Computed values

Q: What does HSE give for calcium orthoplumbate (Pbam, #55)?
A: The computed direct gap E_g^dir is 3.02 eV.

Q: What does r²SCAN give for NaEuTi2O6 (Pmc21, #26)?
A: The shear modulus G is 85 GPa and the Young modulus is 216 GPa.

Task: estimate the r²SCAN result for Mo3B4 (Immm).
Answer: compression modulus 322 GPa

Q: What does r²SCAN give for AgF2 (C2)?
A: The magnetic moment is 0.00 μB per atom.

Task: estimate the r²SCAN result for Mo2AlSi3 (C2, #5).
Answer: magnetic moment 0.00 μB per atom

Task: estimate the r²SCAN result for AgScP2S6 (P-31c, #163).
Answer: volume per atom 22.4 Å³ per atom
As measured, it has a volume of 21.28 Å³/atom (diffraction).

Q: What does r²SCAN give for Gd3Al2CN3 (R3m)?
A: The max. atomic moment is 6.98 Bohr magnetons, the μ_0M is 0.00 T, the unsigned degree of spin polarisation at E_F is 0.0 % and the energetic preference for ferromagnetism over the lowest-lying alternative ordering is -14 meV per magnetic atom.

Q: What does r²SCAN give for Te2Cl (C2/m)?
A: The volume per atom is 34.4 Å³ per atom.